Calculated properties

InPd₂ in Pnma, orthorhombic by DFT-PBEsol → lattice constant a 5.630 Å, lattice constant b 4.172 Å, lattice constant c 8.263 Å, density 11.21 g/cm³, mean distance to the nearest neighbour 2.719 Å
Ge₃SeTe₂ in P3m1, trigonal by r²SCAN+rVV10 → lattice constant a 4.093 Å, lattice constant c 10.61 Å, density 5.957 g/cm³, mean distance to the nearest neighbour 2.758 Å
MoNiF₆ in R-3, rhombohedral by DFT (r2SCAN) (remark: doubtful: two programs disagree under PBEsol) → lattice constant a 5.006 Å
In₃Zr₂Sc in Cmmm, orthorhombic, -3.6% biaxial strain in the (010) plane by DFT (r2SCAN) → lattice constant a 4.303 Å, lattice constant b 13.88 Å, lattice constant c 4.252 Å, density 7.480 g/cm³, mean distance to the nearest neighbour 3.024 Å, shortest distance from Sc to its first shell of neighbours 3.024 Å
GaAlCo₆ in P4/mmm, tetragonal by DFT-PBEsol → lattice constant a 3.618 Å, lattice constant c 6.686 Å, density 8.543 g/cm³, mean distance to the nearest neighbour 2.463 Å, shortest distance from Ga to its first shell of neighbours 2.463 Å, longest distance from Ga to its first shell of neighbours 2.558 Å
CrNaSe₂ in P-3m1, trigonal, at 3 GPa by DFT-PBEsol → lattice constant a 3.653 Å, lattice constant c 6.669 Å, density 5.018 g/cm³, mean distance to the nearest neighbour 2.602 Å, shortest distance from Na to its first shell of neighbours 2.897 Å, longest distance from Na to its first shell of neighbours 2.897 Å
Ni₃Pd₂PtMnFe in Pm, monoclinic, at 1.5 GPa by DFT-PBEsol → lattice constant a 4.537 Å, lattice constant b 2.657 Å, lattice constant c 8.536 Å, density 11.43 g/cm³, mean distance to the nearest neighbour 2.537 Å, shortest distance from Fe to its first shell of neighbours 2.557 Å
Fr4NaAg3S4 in C2/m, at 1 GPa by DFT (r2SCAN) → lattice constant a 15.59 Å, lattice constant b 7.064 Å, lattice constant c 8.663 Å, density 5.609 g/cm³, mean distance to the nearest neighbour 2.773 Å, shortest distance from Fr to its first shell of neighbours 3.520 Å
Zn₂Cd₃Te₄Se in Cm, monoclinic, at 6 GPa by hybrid DFT (HSE06) → lattice constant a 14.20 Å, lattice constant b 4.285 Å, lattice constant c 10.62 Å, density 6.240 g/cm³, mean distance to the nearest neighbour 2.574 Å, shortest distance from Zn to its first shell of neighbours 2.404 Å
NbSn2 in Fddd, -0.8% biaxial strain in the (001) plane by DFT (r2SCAN) → lattice constant a 5.644 Å, lattice constant b 9.810 Å, lattice constant c 19.31 Å, density 8.209 g/cm³, mean distance to the nearest neighbour 2.880 Å, shortest distance from Sn to its first shell of neighbours 2.874 Å; vs experiment: NbSn2 (Fddd): a = 5.648, b = 9.86, c = 19.127 Å (diffraction, on the paper's own axes); unstrained NbSn2 (Fddd): density = 8.08 g/cm³
Ti2Fe2RhPtAl2 in P-4m2 by DFT-PBEsol (remark: doubtful) → lattice constant a 4.206 Å, lattice constant c 5.945 Å, density 8.832 g/cm³, mean distance to the nearest neighbour 2.566 Å
Ni₃MnFe in Cmcm, orthorhombic, at 10 GPa by DFT (r2SCAN) → lattice constant a 3.304 Å, lattice constant b 18.25 Å, lattice constant c 3.644 Å, density 8.672 g/cm³, mean distance to the nearest neighbour 2.415 Å, shortest distance from Mn to its first shell of neighbours 2.459 Å